SbRuFe2O6 (space group #146) | DFT-r2SCAN (remark: doubtful) | magnetic moment per atom: 0.10 μB per atom
FeGa2S4, sheet, +1.5% biaxial strain in its plane | DFT-PBE | magnetic moment per atom: 0.56 μB per atom
alpha-Fe | WC | magnetic moment per atom: 2.06 μB per atom; vs measured: saturation moment per atom 2.216 μB (α, bcc)
Fe3Co8Pd (space group #10), +2% biaxial strain in the (010) plane | DFT-PBEsol | magnetic moment per atom: 1.74 μB per atom
FeNi2 (space group I4/mmm) | DFT-PBE | magnetic moment per atom: 1.30 μB per atom; vs measured: FeNi2 (alloy, Fm-3m): saturation moment per atom 1.444 μB (2 K, SQUID)
CoNi2Cu4 (space group #44), +0.75% uniaxial strain along [010] | DFT-PBE | magnetic moment per atom: 0.32 μB per atom
Mn4Se3Te, sheet, +0.75% uniaxial strain along a shortest lattice vector | DFT-PBEsol | magnetic moment per atom: 0.69 μB per atom
NiZn5O6 (space group #156) | DFT-PBEsol | magnetic moment per atom: 0.17 μB per atom
Fe3Co3S8 (space group R-3m), +3% biaxial strain in the (0001) plane | DFT (LDA) | magnetic moment per atom: 0.27 μB per atom
SrTi2B2O7 (space group #155) | DFT-PBEsol | magnetic moment per atom: 0.17 μB per atom
K2FeGaAs2 (space group #64) | DFT-PBE | magnetic moment per atom: 0.00 μB per atom
MoVSeTe3 (space group #156) | DFT (LDA) | magnetic moment per atom: 0.13 μB per atom
MnFe2O4 (space group #216) | DFT-PBEsol | magnetic moment per atom: 1.11 μB per atom; vs measured: MnFe2O4 (Fd-3m): saturation moment per atom 0.714 μB (extrapolated to 0 K)
Sr2RuNbO6 (space group #87) | DFT-PBEsol | magnetic moment per atom: 0.10 μB per atom
Fe6CoPd5 (space group P4/mmm) | DFT-PBEsol | magnetic moment per atom: 1.69 μB per atom
Sr2Cu3O4Br2 (space group #139), -1% uniaxial strain along [001] | vdW-DF | magnetic moment per atom: 0.00 μB per atom
CsCl-type CoTi | DFT-PBEsol | magnetic moment per atom: 0.40 μB per atom
CoAl (space group #198) | DFT-PBEsol | magnetic moment per atom: 0.00 μB per atom
Fe2PdNi (space group Pmm2) | DFT (LDA) | magnetic moment per atom: 1.54 μB per atom
FePbGeTaO6 (space group #216) | WC | magnetic moment per atom: 0.50 μB per atom
Co3Fe (space group #221), on the lattice of Pt3Fe | DFT-PBE | magnetic moment per atom: 2.05 μB per atom
InVS2Se2 (space group #156) | r2SCAN+rVV10 | magnetic moment per atom: 0.15 μB per atom
HfNbV2O8 (space group #12), +1.2% biaxial strain in the (100) plane | RPBE | magnetic moment per atom: 0.25 μB per atom
MoZrCrN3 (space group P3m1), on the lattice of HfZrCrN3 | DFT-PBE | magnetic moment per atom: 0.00 μB per atom